Crystal  Space group  Case  Functional  Result  lab value
hexagonal Al12La2Pt7  P-6  -  r²SCAN  B0 135 GPa  -
monoclinic LaN48Ta24Y7  Cm  -  r2SCANh  atomic volume 11.4 Å³ per atom  -
orthorhombic HfNZr  Pmn21  -  r²SCAN  D_calc 9.99 g/cm3; decomposition energy (negative if stable) 3 meV atom⁻¹; cohesive energy of the solid 6.98 eV atom⁻¹; DOS(EF) 0.42 per eV per atom  -
Cs3LaI6  P42/m  -  HSE06  calculated band gap 4.30 eV  -
orthorhombic B3FeMn  Cmcm  -  r²SCAN  highest magnetic moment on any atom 2.59 μ_B; spontaneous magnetization 0.00 T; magnitude of the spin polarisation of the Fermi-level density of states 0.00 %; magnetic energy difference ΔE = E_other − EFM (lowest-energy other order) -77 meV per magnetic atom  -
InN  F-43m  start: HSE06  G0W0 from HSE06  minimum direct G0W0 band gap (HSE06 starting point) 0.67 eV; Eg^dir − Eg (HSE06+G0W0) 0.00 eV  band gap 0.61 eV (zincblende, direct)
monoclinic Cu2HgSeSnTe3  Cm  -  r2SCAN+rVV10  atomic volume 28.4 Å³ per atom  -
hexagonal LuNi5  P6/mmm  -  r²SCAN  atomic volume 12.9 Å³ per atom  volume 13.39 Å³/atom (diffraction)